{"formula": "InAg2BSe4", "sg": "I-4", "xc": "G0W0 with spin-orbit coupling", "theoretical band-gap energy [eV]": 1.6}
{"formula": "TiPbCa2Si2O10", "sg": "P-1", "xc": "HSE", "theoretical band-gap energy [eV]": 3.9}
{"formula": "ordered Ga0.5Al0.5Sb", "sg": "I-42d", "xc": "HSE", "theoretical band-gap energy [eV]": 1.4}
{"formula": "Ra2B2O5", "sg": "P21/c", "xc": "r²SCAN", "theoretical band-gap energy [eV]": 4.0}
{"formula": "Ba3Al3As5 (barium aluminum arsenide)", "sg": "R-3c", "xc": "HSE", "theoretical band-gap energy [eV]": 1.9}
{"formula": "LiZn2GaS4 (lithium zinc gallium sulfide)", "sg": "Pmn21", "xc": "HSE", "theoretical band-gap energy [eV]": 3.9}
{"formula": "Ra3SnO (radium tin oxide)", "sg": "Imma", "xc": "HSE", "theoretical band-gap energy [eV]": 0.0}
{"formula": "SrInVO5 (strontium indium vanadium oxide)", "sg": "C2/c", "xc": "HSE", "theoretical band-gap energy [eV]": 4.1}
{"formula": "Ba2NbN3 (barium niobium nitride)", "sg": "C2/c", "xc": "HSE", "theoretical band-gap energy [eV]": 3.0}
{"formula": "Bi2MgO4 (bismuth magnesium oxide)", "sg": "P42/mbc", "xc": "HSE", "theoretical band-gap energy [eV]": 3.3}
{"formula": "Ge17Se2", "sg": "P21/m", "xc": "HSE", "theoretical band-gap energy [eV]": 0.8}
{"formula": "AlBa2SbS5", "sg": "Pnma", "xc": "DD-r2SCANH with spin-orbit coupling", "theoretical band-gap energy [eV]": 3.8, "expt.": "band gap = 2.57 eV (powder, 295 K, diffuse reflectance)"}
{"formula": "TiPb2GeO6", "sg": "Fm-3m", "xc": "r²SCAN", "theoretical band-gap energy [eV]": 2.5}
{"formula": "Co2Zr25Br48 (cobalt zirconium bromide)", "sg": "R3m", "xc": "HSE", "theoretical band-gap energy [eV]": 1.0}
{"formula": "BiPdO2 (bismuth palladium oxide)", "sg": "P21/m", "xc": "HSE06 with spin-orbit coupling", "theoretical band-gap energy [eV]": 0.0}
{"formula": "BaW3N6 (barium tungsten nitride)", "sg": "P-62m", "xc": "r²SCAN", "theoretical band-gap energy [eV]": 0.0}
{"formula": "LuHfTaO6 (lutetium hafnium tantalum oxide)", "sg": "P21/c", "xc": "HSE", "theoretical band-gap energy [eV]": 6.1}
{"formula": "SrLaO4", "sg": "Cm", "xc": "HSE", "theoretical band-gap energy [eV]": 1.8}
{"formula": "CsTlBr4 (cesium thallium bromide)", "sg": "P21/c", "xc": "G0W0 with spin-orbit coupling", "theoretical band-gap energy [eV]": 3.8}
{"formula": "RaBi2Te4", "sg": "R-3m", "xc": "HSE", "theoretical band-gap energy [eV]": 0.9}
{"formula": "BiTlGe2O6", "sg": "P-1", "xc": "HSE", "theoretical band-gap energy [eV]": 3.9}
{"formula": "Cd5H2F12", "sg": "C2/m", "xc": "HSE06+D3", "theoretical band-gap energy [eV]": 5.5}
{"formula": "Li2La8Si6O24(O2)", "sg": "P-3", "xc": "HSE", "theoretical band-gap energy [eV]": 4.9}
{"formula": "ordered Mg0.25Cd0.75Se", "sg": "P-43m", "xc": "DD-r2SCANH with spin-orbit coupling", "theoretical band-gap energy [eV]": 2.4}
{"formula": "Ta2O5 (tantalum oxide)", "sg": "P42/mmc", "xc": "HSE", "theoretical band-gap energy [eV]": 3.7, "expt.": "Ta2O5 (phase not stated): band gap = 4.0 eV"}
{"formula": "KPb12MoS14", "sg": "P1", "xc": "HSE", "theoretical band-gap energy [eV]": 1.0}
{"formula": "Ti2BaK3Cs5O9", "sg": "P-1", "xc": "r²SCAN", "theoretical band-gap energy [eV]": 2.2}
{"formula": "BaMgTaN3 (barium magnesium tantalum nitride)", "sg": "Cmcm", "xc": "HSE", "theoretical band-gap energy [eV]": 2.3}
{"formula": "Li2Be7Nb2O11 (lithium beryllium niobium oxide)", "sg": "P3m1", "xc": "HSE", "theoretical band-gap energy [eV]": 2.7}
{"formula": "Lu2HfSnS6 (lutetium hafnium tin sulfide)", "sg": "Fdd2", "xc": "HSE", "theoretical band-gap energy [eV]": 1.5}
{"formula": "Cu3PS4", "sg": "Pmn21", "xc": "HSE", "theoretical band-gap energy [eV]": 2.2}
{"formula": "In5Ga2Al5TeS17", "sg": "P1", "xc": "HSE", "theoretical band-gap energy [eV]": 2.9}